Calculated properties

Crystal & Symmetry & Functional & Remark & Total magnetic moment per atom [μB/atom] & experiment \\
\hline
hexagonal Zn$_{18}$ScLa$_{17}$Si$_{18}$ & P$\bar{6}$2m & PBEsol & - & 0.00 & - \\
YPd5Si & P4/mmm & r2SCAN & - & 0.00 & - \\
monoclinic SrSi$_4$O$_9$ & P2$_1$ & PBE0 & - & 0.00 & - \\
cubic Pd$_3$LiH$_4$ & Pm$\bar{3}$m & r2SCAN & - & 0.00 & - \\
triclinic Rb$_3$AgMg$_4$(PO$_4$)$_4$·4H$_2$O & P1 & r2SCAN & - & 0.00 & - \\
monoclinic Hg$_2$Mg$_8$K$_{47}$I$_{63}$ & C2 & r2SCAN+rVV10 & - & 0.00 & - \\
monoclinic W$_3$VNi$_2$Cu$_2$O$_{16}$ & P2 & r2SCAN & the magnetic order is undecided & 0.00 & - \\
lithium terbium tetraphosphate & C2/c & r2SCAN & 4f moments left out & 0.00 & - \\
orthorhombic CdLi$_2$S$_2$ & Pna2$_1$ & r2SCAN+rVV10 & - & 0.00 & - \\
LiCo2O4 & Imma & r2SCAN+U & - & 0.00 & - \\
CsTh2TeSe2 & P-3m1 & r2SCAN & - & 0.00 & - \\
tetragonal BiPtRb & I4/mmm & r2SCAN+rVV10 & - & 0.00 & - \\
orthorhombic AlRuLa & Pnma & r2SCAN & - & 0.00 & - \\
antiperovskite PbSr$_3$N & - & r2SCAN & - & 0.10 & - \\
tetragonal Zn$_3$TeI$_4$ & I$\bar{4}$m2 & r2SCAN+rVV10 & - & 0.00 & - \\
UZr$_{3}$C$_{4}$ & I4/mmm, tetragonal & r2SCAN & - & 0.00 & - \\
Zn2Al2Se5 & P21 & r2SCAN & - & 0.00 & - \\
tetragonal CdTlClF$_2$ & P4mm & r2SCAN+rVV10 & - & 0.00 & - \\
triclinic Cu$_6$GeSi$_2$S$_9$ & P1 & r2SCAN & - & 0.00 & - \\
LaIrS3 & Pnma & r2SCAN & - & 0.00 & - \\
orthorhombic Cr$_2$Mo$_3$O$_{12}$ (chromium molybdate) & Pbcn & r2SCAN & - & 0.00 & - \\
Fe4BeSbAs & P4/mbm & r2SCAN & - & 1.41 & - \\
monoclinic Zr$_2$TeI$_2$ & Cm & rev-vdW-DF2 & - & 0.00 & - \\
GdBO3 & C2/c & r2SCAN & the magnetic order is undecided & 0.00 & saturation moment per atom 1.32 μB (powder, 2 K, magnetisation saturated in 9 T) \\